Calculated properties

PET-OMat-S (machine-learned potential) gives CaPd2AsP3 (Imm2) (+2.4% biaxial strain in the (001) plane, other dimensions held) (remark: without LO-TO splitting) a top zone-centre optical mode of 414 cm-1.

r²SCAN predicts that Zn3Si (P63/mmc) has an atomic volume of 15.0 Å3/atom.

mBEEF predicts that L12 Pt3Ga has an atomic volume of 14.4 Å3/atom. Experiment gives Pt3Ga (P4/mbm) a volume of 14.76 Å³/atom (diffraction).

r²SCAN predicts that TaVNbRu (Imma) has a formation energy of -0.24 eV/atom.